First-principles data

- BiScCl6 (space group R-3): DFT-HSE06 volume per atom 27.4 A^3/atom
- Nb7Sn (space group I4/mmm), +2.4% biaxial strain in the (110) plane: MACE-MPA-0 (machine-learned potential) volume per atom 18.9 A^3/atom
- SrPtGe₃ (space group I4mm, No. 107): PET-OMat-S (machine-learned potential) volume per atom 21.1 A^3/atom
- InGaPAs (space group Pmm2), +0.8% biaxial strain in the (001) plane: DFT-PBEsol volume per atom 24.1 A^3/atom
- Pt2In3 (space group P-3m1), -1% uniaxial strain along [11-20]: DFT-PBEsol volume per atom 19.7 A^3/atom
- Ti₆PdIn (space group Pm-3, No. 200), at 1.5 GPa: DFT-HSE06 volume per atom 16.7 A^3/atom
- anti-La2O3-type Mg₃N₂, +3% (11-20) biaxial strain: DFT-HSE06 volume per atom 11.8 A^3/atom
- C₆H₆S₆ (space group P2₁/c, No. 14), at 6 GPa: rVV10 volume per atom 11.0 A^3/atom [lab value: C6H6S6 (P21/c) at ambient pressure: volume = 14.51 Å³/atom (293 K, diffraction)]
- Sc₂S₃ (space group R-3m, No. 166): DFT (LDA) volume per atom 20.9 A^3/atom
- Ti5TaSb2 (space group P-4m2), +2% uniaxial strain along [001]: DFT-PBEsol volume per atom 17.4 A^3/atom
- Ir₂NbVO₈ (space group Pmmm, No. 47): DFT-PBEsol volume per atom 10.7 A^3/atom
- Zr₄SiCdC₂ (space group P-6m2, No. 187): DFT-PBEsol volume per atom 16.8 A^3/atom
- HfNiCuAl (space group P-3m1, No. 164): r²SCAN+rVV10 volume per atom 14.5 A^3/atom
- FeRu₄In₅ (space group P4/mmm, No. 123): MS-PBEl volume per atom 16.4 A^3/atom
- C₄H₁₀S (space group P1, No. 1): PET-OMat-S+D3(BJ) (machine-learned potential) (remark: doubtful: it relaxed to a cell whose proportions differ from the given one's by over 8%) volume per atom 9.2 A^3/atom
- anticotunnite Li₂O, at 8 GPa: CHGNet 0.3.0 (machine-learned potential) volume per atom 7.3 A^3/atom [lab value: Li2O (Fm-3m) at ambient pressure: volume = 8.26 Å³/atom (diffraction)]
- HgPb₄S₃Se₂ (space group I4/mmm, No. 139): DFT-PBEsol volume per atom 26.1 A^3/atom
- Sc₃TiPd₄ (space group I4/mmm, No. 139), -1% (001) biaxial strain: DFT-PBEsol volume per atom 16.8 A^3/atom
- L1₁-ordered PtCu: DFT-PBEsol volume per atom 13.5 A^3/atom
- Ag₃InGa₂Se₆ (space group C2/m, No. 12), +1.5% axial strain in the [100] direction: DFT-PBEsol volume per atom 20.4 A^3/atom
- AuC₆F₅ (space group Cmcm, No. 63): r²SCAN+D3(BJ) volume per atom 12.8 A^3/atom
- TlSe-type In₀.₅Ga₀.₅Te, -1% (100) biaxial strain: SOGGA volume per atom 27.2 A^3/atom
- Au₃AgSn₃ (space group Cm, No. 8), -1% (100) biaxial strain: SevenNet-l3i5 (machine-learned potential) volume per atom 23.0 A^3/atom
- Xe (space group Fmmm, No. 69): PBEsol+D3 volume per atom 60.3 A^3/atom